Simulation summary

crystal	symmetry	system	functional	volume per atom [Å³ per atom]	experiment
Li2PtS2	Cmc2_1	-	r2SCAN meta-GGA	16.5	-
ordered LiCl0.5Br0.5	R-3m	-	DFT (PBEsol)	18.0	-
Zn2AlNO2	Cmc2_1	-	DFT-LDA	11.0	-
Ta2Ru	I4/mmm	-	WC	16.3	-
ordered Si0.5Sn0.5	P6_3mc	-	AM05	27.0	-
C15 TaV2	-	-	DFT-LDA	14.3	volume 15.29 Å³/atom (diffraction)
Pd2PtIn3	P-3m1	-	BEEF-vdW	18.6	-
GaAl5P5As	Cm	-1% biaxial strain in the (001) plane	DFT (PBEsol)	20.5	-
ScPtGa	P-62m	-	PET-MAD-S 1.6 (machine-learned potential)	17.2	-
SnGe4O9	C2	-	DFT (PBEsol)	12.7	-
MoTaV2Ge2	P4mm	-	PET-OMAD-S (machine-learned potential)	14.6	-
Hf4Sn2Bi3Sb3	Fmm2	-	MACE-MPA-0 (machine-learned potential)	24.9	-
Cu5In	P-62m	-	r2SCAN+rVV10	12.8	-
TaWMo2N4	P-3m1	-	DFT-LDA	9.9	-
TiVGaAl	Pmmm	-	MACE-MPA-0 (machine-learned potential)	15.0	-
KAgC2	P4/mmm	-	r2SCAN+SOC	23.9	-
TiW2C2	Immm	-	GAM	11.5	-
Nb4Rh	R-3m	-	optB86b-vdW	17.1	-
In5Ga2As3Bi4	R3m	-	PET-MAD-S 1.6 (machine-learned potential)	32.2	-
Mg2PbGeP2As2	C2	-	DFT (PBEsol)	25.3	-
Hf4CN3	P-3m1	-	r2SCAN-L	11.8	-
zinc-blende indium monoantimonide	F-43m	-1% uniaxial strain along [110]	PET-OMAD-S+D3(BJ) (machine-learned potential)	33.2	unstrained InSb (F-43m): volume 33.98 Å³/atom (diffraction)
InSb3STe3Se2	Cm	-	r2SCAN+D3(BJ)-ATM	29.9	-
Zn2SnGeSb4	I-4	-	PBEsol0	29.1	-
CdZn4Al2	C2/m	-	PET-OMAD-S (machine-learned potential)	16.4	-
Ti6PtTe2	P-62m	-	DFT (PBEsol)	17.6	-
bismuth oxysulphide	P-3m1	-	PET-OMat-S (machine-learned potential)	18.8	-
HfNbRuN3	P312	-	HISS	10.7	-
HfZr2B6	P6/mmm	-	OFR2	10.1	-
Hf3Pt2SSe9	P3m1	-	DFT-LDA	21.8	-
Sr2ZnO3	Pnma	-	MACE-MPA-0 (machine-learned potential)	15.2	-
Mg2Pt5Cu	I4/mmm	-	PET-OMAD-S (machine-learned potential)	14.6	-